DFT results

Within PBEsol, B2 YZn (Pm-3m) (remark: doubtful: the average over energy may be far from the value at the Fermi level itself, and can even change the other way) is found to have a density of states within about 0.4 eV of the Fermi energy of 0.914 states/eV per atom.

Experimentally, CdCO3 (R-3c) has a highest zone-centre phonon of 1393 cm⁻¹ (powder, Raman at ambient conditions). Within PBEsol, otavite (CdCO3) (R-3c) (remark: without LO-TO splitting) is found to have an ω_max(Γ) of 1389 1/cm.

Li₈SeO₃ (Pm-3m, cubic) was studied in PBE+D3(BJ) (remark: doubtful: it includes the strain energy of another functional's geometry), where its ΔH_mix relative to Li₂O (Fm-3m) and Li₂Se (Fm-3m) equals 181.3 meV per atom.

When BaMoO4 (I41/a) is measured, the optical gap is 4.43 eV (at an unstated temperature, by optical absorption, on a single crystal). scheelite-type barium molybdate (at a pressure of 6 GPa) was studied in LDA, where its theoretical direct gap Eg,dir equals 4.170 eV.

As measured, Rb (Im-3m) has a C44 of 1.71 GPa (cubic, single crystal, 170 K) and a plasma energy of 3.65 eV (from optical plasma edge, core polarisation neglected). Within WC, rubidium (Im-3m, cubic) is found to have a c44 of 4.19 GPa, a direction-averaged Drude plasma frequency of 4.334 eV and a ⟨ρλ⟩ (orientational average) of 21.91 10⁻¹⁶ Ω m².

YGa₂ (P6/mmm, hexagonal) was studied in LDA, where its density of states within about 0.2 eV of the Fermi energy equals 0.406 states/eV per atom and its ⟨vF⟩ equals 6.430 10⁵ m/s.

Cd₂ZnGe (F-43m, cubic) was studied in r2SCAN (remark: doubtful: the cell is unstable against strain in DFT), where its c11 equals 47.80 GPa, its c12 equals 73.55 GPa and its c44 equals -44.99 GPa.

When LiNbO3 (R3c) at ambient pressure is measured, the smallest direct gap is 4.12 eV (optical absorption). ferroelectric LiNbO3 (R3c) (at 16 GPa) was studied in HSE06@PBE, where its theoretical direct gap Eg,dir equals 5.719 eV.